Computed values

BaPbZrHfO₆ (No. 25), on the lattice of BaPbZrTiO6; DFT-PBEsol; calculated band gap: 3.3 eV
cerium ruthenium silicide CeRu₂Si₂ (No. 139), -1% biaxial strain in the (001) plane; DFT-PBEsol (remark: doubtful); density of states within about 0.2 eV of the Fermi level: 1.142 states/eV per atom
CdZnSSe (No. 25), +1.6% uniaxial strain along [001]; GW (G0W0@PBEsol); calculated smallest direct gap: 1.505 eV [expt.: Cd0.5Zn0.5S0.5Se0.5 (wurtzite, P63mc): band gap = 2.45 eV (film, 300 K, optical transmission)]
Ni-Cu compound Ni₂Cu₃ (No. 139), +1% uniaxial strain along [110]; MEAM (force field); volume: 11 Å³ per atom
cadmium antimonide Cd₇Sb (No. 123); MACE-MPA-0 (machine-learned potential); formation energy: 0.0 eV per atom
Ti-Co-Be compound TiCo₂Be (No. 225), +2.25% biaxial strain in the (110) plane; DFT-PBEsol; volume: 11 Å³ per atom
BST50 (BaSrTi₂O₆) (No. 123), -1% uniaxial strain along [001]; DFT-PBE; energy relative to the unstrained cell: 0.986 meV/atom; uniaxial stress, positive in tension: -2.568 GPa
Sn2SSe, sheet, +3.2% uniaxial strain in its plane, at right angles to a shortest lattice vector; DFT-PBE; ionization potential: 4.5 eV
TiGeC₂ (No. 186); PET-MAD-S 1.6 (machine-learned potential); shear modulus (Hill average): 79.21 GPa; Young's modulus (Hill average): 204.2 GPa; elastic constant C11: 295.3 GPa; elastic constant C12: 90.12 GPa; elastic constant C13: 108.9 GPa; elastic constant C33: 246.1 GPa
tungsten rhenium oxide WRe₃O₁₂ (No. 25); rVV10; density: 7.706 g/cm³; mean distance to the nearest neighbour: 1.821 Å; lattice constant a: 3.777 Å; lattice constant b: 3.797 Å; lattice constant c: 14.04 Å; mean distance from the Re site to its 5 nearest neighbours: 1.889 Å
HfNbN2 (P4/mmm), on the lattice of HfZrN2; DFT-PBEsol; bulk modulus: 239 GPa
niobium tungsten vanadium germanide NbWV₂Ge₈ (No. 47); DFT-PBEsol; volume: 15 Å³ per atom